Crystal & Space group & System & Theory & Remark & Result & experimental value \\
\hline
S2 Ti1 & #136 & - & r2SCAN meta-GGA & - & a-axis length 5.865 Å; c 3.423 Å; mass density 3.158 g/cm³; ⟨d_NN⟩ 2.369 Å; shortest bond length from S to its first coordination sphere 2.369 Å; largest S–ligand distance in the first coordination shell 2.509 Å & S2 Ti1 (C6, P-3m1): density 3.27 g/cm³ \\
Al3 In3 P2 Sb4 & #156 & - & r2SCAN+D3(BJ) & - & calculated band gap 0.00 eV & - \\
Au1 Ca1 Ga1 Sr1 & #160 & - & r2SCAN meta-GGA & - & mean atomic volume 32.7 A^3/atom & - \\
Al3 Ni1 W2 & #166 & - & AM05 & - & D(E) averaged from about 0.4 eV below to about 0.4 eV above E_F 0.371 states/eV per atom & - \\
Mo3 S5 Sn1 Te3 & #156 & - & HSE06+D3(BJ) & without LO-TO splitting & ω_max(Γ) 466 1/cm & - \\
Mn1 O3 Si1 & #148 & +0.8% (0001) biaxial strain & DFT (PBEsol) & - & lowest optical phonon frequency at Γ (imaginary shown as negative) 166.0 1/cm & - \\
Al1 Sb1 & #194 & +1% (0001) biaxial strain & DFT-LDA & without LO-TO splitting & ω_max(Γ) 294 1/cm & unstrained Al1 Sb1 (F-43m): highest zone-centre phonon 319 cm⁻¹ (infrared reststrahlen reflectivity) \\
CrB-type CaSi & - & - & r2SCAN meta-GGA & - & lowest optical phonon frequency at Γ (imaginary shown as negative) 151.5 1/cm; λ_ep 0.239; electron mean free path λ (300 K) 9.478 nm & - \\
Te1 Zn1 & #181 & - & Stillinger-Weber (force field) & doubtful: it relaxed to a cell whose proportions differ from the given one's by over 8%; without LO-TO splitting & ω_max(Γ) 237 1/cm & Te1 Zn1 (zinc blende, F-43m): highest zone-centre phonon 177 cm⁻¹ (single crystal, 300 K, off-resonance Raman) \\
Mg1 Pt5 & #65 & -0.75% uniaxial deformation along [100] & r2SCAN meta-GGA & - & largest Pt–ligand distance in the first coordination shell 2.883 Å & - \\
CaPdO3 & C2/m & - & r2SCAN meta-GGA & - & average distance from the Ca site to its 9 nearest neighbors 2.626 Å & - \\
Ag1 Cu3 Ge2 S4 Te2 & #1 & - & MACE-MPA-0 (machine-learned potential) & - & shear sound speed (polycrystalline) 1.904 km s⁻¹; Debye temperature (elastic) 225.1 K & - \\
Ca1 Pt1 Si1 Sn2 & #107 & - & r2SCAN meta-GGA & - & D(E) averaged from about 0.2 eV below to about 0.2 eV above E_F 0.241 states/eV per atom; G_H 27.64 GPa; Young's modulus (Voigt–Reuss–Hill average) 74.50 GPa; second-order elastic constant C11 111.3 GPa; second-order elastic constant C12 56.94 GPa; second-order elastic constant C13 69.48 GPa & - \\
Ag2 S4 Sc1 Y1 & #35 & - & DFT-LDA & - & ΔH_f -1.40 eV/atom & - \\
Mg1 O3 Zn2 & #119 & -1% (001) biaxial strain & RS-DDH & - & calculated band gap 3.80 eV & Mg1 O3 Zn2 (alloy, P63mc): band gap 3.99 eV (film, optical transmission) \\
Al2 As1 B1 P2 & #119 & - & r2SCAN meta-GGA & - & a-axis length 3.654 Å; c 16.24 Å; mass density 3.087 g/cm³; ⟨d_NN⟩ 2.236 Å; shortest bond length from Al to its first coordination sphere 2.337 Å; largest Al–ligand distance in the first coordination shell 2.381 Å & - \\
BiCuO4 & Cmmm & -0.5% biaxial strain in the (001) plane & HISS & doubtful: it relaxed to a cell whose proportions differ from the given one's by over 8%; without LO-TO splitting & ω_max(Γ) 786 1/cm & - \\
Bi2 O2 Te1 & #139 & +3% uniaxial deformation along [001] & HSE06 hybrid DFT & - & calculated band gap 0.00 eV & - \\
Cd2 Mg2 S3 Se1 & #25 & - & DFT (PBEsol) & - & calculated min. direct gap 1.718 eV & - \\
Pt7Mg & Fm-3m & - & DFT (PBEsol) & - & lowest optical phonon frequency at Γ (imaginary shown as negative) 89.76 1/cm; λ_ep 0.382; electron mean free path λ (300 K) 6.874 nm & - \\
Ag2 O4 Si1 Zn1 & #7 & - & PET-MAD-S 1.6 (machine-learned potential) & - & mean atomic volume 13.0 A^3/atom & volume 12.98 Å³/atom (diffraction) \\
LaSc2NC2 & P-3m1 & on the lattice of LaSc2NO2 & DFT (PBEsol) & - & D(E) averaged from about 0.2 eV below to about 0.2 eV above E_F 0.882 states/eV per atom & - \\
Al4 Cu1 & #166 & - & HSE06 hybrid DFT & - & bulk elastic modulus 92 GPa & - \\
Al2 Ga1 P3 & #36 & - & PET-MAD-S 1.6 (machine-learned potential) & - & ΔH_f -0.66 eV/atom & - \\
Cs2KBr3 & P-3m1 & - & MS0 & - & mean atomic volume 44.8 A^3/atom & - \\
Au2 Ga1 Mn1 & #225 & +1.2% uniaxial deformation along [110] & DFT (PBEsol) & - & lowest optical phonon frequency at Γ (imaginary shown as negative) 81.04 1/cm & - \\
Cd1 Te7 Zn6 & #160 & - & r2SCAN meta-GGA & - & mass density 5.625 g/cm³; ⟨d_NN⟩ 2.657 Å; a-axis length 4.363 Å; c 75.10 Å; average distance from the Te site to its 4 nearest neighbors 2.677 Å & - \\
Sr2ZnO3 & Immm & - & SevenNet-l3i5 (machine-learned potential) & - & bulk elastic modulus 87 GPa & - \\
Ba2SrTeO6 & R-3 & - & DFT-LDA & - & mean atomic volume 15.2 A^3/atom & - \\
Al3 As1 P2 & #156 & - & PET-OMAD-S (machine-learned potential) & without LO-TO splitting & ω_max(Γ) 429 1/cm & - \\
Ge1 N4 O2 Ti3 & #1 & - & r2SCAN+D3(BJ) & - & ⟨ε_∞⟩ 5.078; zero-frequency electronic refractive index (directional average) 2.253 & - \\
Rb2SnCl4Br2 & I4/mmm & - & r2SCAN meta-GGA & - & mean atomic volume 31.2 A^3/atom & - \\